{"formula": "Ta5Cr", "sg": "P-3m1", "xc": "DFT-LDA", "density of states within about 0.2 eV of the Fermi level [states/eV per atom]": 1.199}
{"formula": "TiNbCN", "sg": "R3̄m, No. 166", "xc": "GGA-PBEsol", "density of states within about 0.2 eV of the Fermi level [states/eV per atom]": 0.349, "shear modulus (Hill average) [GPa]": 198.9, "Young's modulus (Hill average) [GPa]": 487.9, "elastic constant C11 [GPa]": 559.4, "elastic constant C12 [GPa]": 156.7, "elastic constant C13 [GPa]": 180.8, "experimental value": "TiNbCN (alloy, Fm-3m): Young's modulus = 460 GPa (sound velocity)"}
{"formula": "CdSc₃O", "sg": "Pm3̄m, No. 221", "xc": "HSE", "density of states within about 0.2 eV of the Fermi level [states/eV per atom]": 0.376, "shear modulus (Hill average) [GPa]": 79.90, "Young's modulus (Hill average) [GPa]": 190.8, "elastic constant C11 [GPa]": 198.1, "elastic constant C12 [GPa]": 56.96, "elastic constant C44 [GPa]": 86.78}
{"formula": "Mo2AuC", "sg": "P63/mmc", "case": "on the lattice of Nb2AuC", "xc": "HISS", "density of states within about 0.2 eV of the Fermi level [states/eV per atom]": 0.490}
{"formula": "YLiAu₄", "sg": "R3m, No. 160", "xc": "HSEsol", "density of states within about 0.2 eV of the Fermi level [states/eV per atom]": 0.448}
{"formula": "Pd₃MoSe₅", "sg": "R3, No. 146", "xc": "HSE", "density of states within about 0.2 eV of the Fermi level [states/eV per atom]": 0.328}
{"formula": "ScZrTe", "sg": "P4/nmm, No. 129", "xc": "AM05", "density of states within about 0.2 eV of the Fermi level [states/eV per atom]": 0.663}
{"formula": "Ta₂Mo₃", "sg": "I4/mmm, No. 139", "case": "keeping the W₂Mo₃ lattice", "xc": "r²SCAN+D3(BJ)+SOC", "density of states within about 0.2 eV of the Fermi level [states/eV per atom]": 0.492}
{"formula": "Ag₅Sn", "sg": "C2, No. 5", "xc": "AM05", "density of states within about 0.2 eV of the Fermi level [states/eV per atom]": 0.274}
{"formula": "vanadium(III) sulfide", "sg": "R3̄c, No. 167", "xc": "HSE", "density of states within about 0.2 eV of the Fermi level [states/eV per atom]": 0.215}
{"formula": "V₄FeW₃", "sg": "Im3̄m, No. 229", "case": "+1.8% shear deformation between [110] and [001]", "xc": "AM05", "density of states within about 0.2 eV of the Fermi level [states/eV per atom]": 0.543, "energy relative to the unstrained cell [meV/atom]": 1.087, "shear stress [GPa]": 1.524}
{"formula": "W₂Co", "sg": "Fmmm, No. 69", "xc": "r²SCAN", "density of states within about 0.2 eV of the Fermi level [states/eV per atom]": 0.541, "mean Fermi velocity [10⁵ m/s]": 4.693, "shear modulus (Hill average) [GPa]": 102.9, "Young's modulus (Hill average) [GPa]": 277.4, "Poisson's ratio (Hill average)": 0.348, "longitudinal speed of sound in a polycrystal [km/s]": 5.110}
{"formula": "dicobalt nitride", "sg": "Pnnm, No. 58", "case": "ε_biax = +1.6% in the (001) plane", "xc": "HSE", "density of states within about 0.2 eV of the Fermi level [states/eV per atom]": 0.428, "energy relative to the unstrained cell [meV/atom]": 6.056, "mean in-plane stress, positive in tension [GPa]": 6.589}
{"formula": "FeCo₂AlC", "sg": "P4/mmm, No. 123", "case": "ε_biax = +1% in the (100) plane", "xc": "GGA-PBEsol", "density of states within about 0.2 eV of the Fermi level [states/eV per atom]": 0.646, "spin polarisation near the Fermi level [%]": -28.31, "largest spin moment on one atom [μB]": 0.461, "energy relative to the unstrained cell [meV/atom]": 3.431, "mean in-plane stress, positive in tension [GPa]": 5.487}
{"formula": "HfZrN2", "sg": "P63/mmc", "xc": "HSE", "density of states within about 0.2 eV of the Fermi level [states/eV per atom]": 0.050}
{"formula": "Ir2In3", "sg": "P-3m1", "xc": "r²SCAN", "density of states within about 0.2 eV of the Fermi level [states/eV per atom]": 0.570, "Drude plasma energy (mean over directions) [eV]": 5.418, "Drude plasma energy (in the basal plane) [eV]": 5.932, "Drude plasma energy (along c) [eV]": 4.208, "resistivity times mean free path, ρλ (mean over directions) [10⁻¹⁶ Ω m²]": 10.64, "resistivity times mean free path, ρλ (in the basal plane) [10⁻¹⁶ Ω m²]": 8.943}
{"formula": "HfAlS", "sg": "P4/nmm, No. 129", "xc": "GGA-PBEsol", "density of states within about 0.2 eV of the Fermi level [states/eV per atom]": 0.328, "Drude plasma energy (mean over directions) [eV]": 4.417, "Drude plasma energy (in the basal plane) [eV]": 5.297, "Drude plasma energy (along c) [eV]": 1.551, "resistivity times mean free path, ρλ (mean over directions) [10⁻¹⁶ Ω m²]": 18.16, "resistivity times mean free path, ρλ (in the basal plane) [10⁻¹⁶ Ω m²]": 13.26}
{"formula": "ScRhZn₂", "sg": "I4/mmm, No. 139", "xc": "DFT-LDA", "density of states within about 0.2 eV of the Fermi level [states/eV per atom]": 0.309, "mean Fermi velocity [10⁵ m/s]": 6.897}
{"formula": "TaSnSSe3", "sg": "P3m1", "case": "+1.5% shear strain between [11-20] and [1-100]", "xc": "rev-vdW-DF2", "density of states within about 0.2 eV of the Fermi level [states/eV per atom]": 0.380, "energy relative to the unstrained cell [meV/atom]": 0.771, "shear stress [GPa]": 0.683}
{"formula": "Zr₂CP", "sg": "R3̄m, No. 166", "xc": "DFT-LDA", "density of states within about 0.2 eV of the Fermi level [states/eV per atom]": 0.342, "mean Fermi velocity [10⁵ m/s]": 6.229}
{"formula": "HgSn₄Se₅", "sg": "I4/m, No. 87", "xc": "TASK", "density of states within about 0.2 eV of the Fermi level [states/eV per atom]": 0.233}
{"formula": "CoSnSi", "sg": "P2₁/m, No. 11", "xc": "GGA-PBEsol", "density of states within about 0.2 eV of the Fermi level [states/eV per atom]": 0.360, "shear modulus (Hill average) [GPa]": 46.52, "Young's modulus (Hill average) [GPa]": 124.1, "Drude plasma energy (mean over directions) [eV]": 4.149, "resistivity times mean free path, ρλ (mean over directions) [10⁻¹⁶ Ω m²]": 16.59, "Poisson's ratio (Hill average)": 0.333}
{"formula": "Fe₂NiPd", "sg": "Cmmm, No. 65", "xc": "HSE", "density of states within about 0.2 eV of the Fermi level [states/eV per atom]": 0.452, "spin polarisation near the Fermi level [%]": -56.76, "largest spin moment on one atom [μB]": 3.373}
{"formula": "full-Heusler MnFe₂Si", "case": "biaxially strained by +1.6% in the (110) plane, cell otherwise fixed", "xc": "HSE", "density of states within about 0.2 eV of the Fermi level [states/eV per atom]": 0.372, "spin polarisation near the Fermi level [%]": -32.82, "largest spin moment on one atom [μB]": 3.813}
{"formula": "A15 trivanadium silicide", "sg": "Pm3̄n, No. 223", "case": "uniaxially strained by -1% along [110]", "xc": "DFT-LDA", "density of states within about 0.2 eV of the Fermi level [states/eV per atom]": 1.411, "energy relative to the unstrained cell [meV/atom]": -0.835, "uniaxial stress, positive in tension [GPa]": -0.699}
{"formula": "Be4ZrTi", "sg": "Immm", "xc": "GGA-PBEsol", "density of states within about 0.2 eV of the Fermi level [states/eV per atom]": 0.544, "shear modulus (Hill average) [GPa]": 101.4, "Young's modulus (Hill average) [GPa]": 239.1, "Poisson's ratio (Hill average)": 0.179, "longitudinal speed of sound in a polycrystal [km/s]": 8.096, "transverse speed of sound in a polycrystal [km/s]": 5.061}
{"formula": "Al₃NPSb", "sg": "P3m1, No. 156", "case": "keeping the Ga₃NPSb lattice", "xc": "HSE", "remark": "doubtful", "density of states within about 0.2 eV of the Fermi level [states/eV per atom]": 0.123}
{"formula": "WNb₄", "sg": "C2/m, No. 12", "xc": "r²SCAN+SOC", "density of states within about 0.2 eV of the Fermi level [states/eV per atom]": 1.145}
{"formula": "La₂CuSi", "sg": "Amm2, No. 38", "xc": "GGA-PBEsol", "density of states within about 0.2 eV of the Fermi level [states/eV per atom]": 0.989, "mean Fermi velocity [10⁵ m/s]": 2.399, "shear modulus (Hill average) [GPa]": 18.60, "Young's modulus (Hill average) [GPa]": 50.00, "Drude plasma energy (mean over directions) [eV]": 2.940, "resistivity times mean free path, ρλ (mean over directions) [10⁻¹⁶ Ω m²]": 16.90}
{"formula": "MgLaNi₂P₂", "sg": "P3̄m1, No. 164", "case": "ε_biax = -1.5% in the (112̄0) plane", "xc": "HSE", "density of states within about 0.2 eV of the Fermi level [states/eV per atom]": 0.315, "energy relative to the unstrained cell [meV/atom]": 5.567, "mean in-plane stress, positive in tension [GPa]": -3.870}
{"formula": "Rh4GaAl3", "sg": "P4/mmm", "xc": "MS1", "density of states within about 0.2 eV of the Fermi level [states/eV per atom]": 0.279}
{"formula": "IrB3", "sg": "P-6m2", "xc": "MS-B86bl", "density of states within about 0.2 eV of the Fermi level [states/eV per atom]": 0.391, "mean Fermi velocity [10⁵ m/s]": 5.932}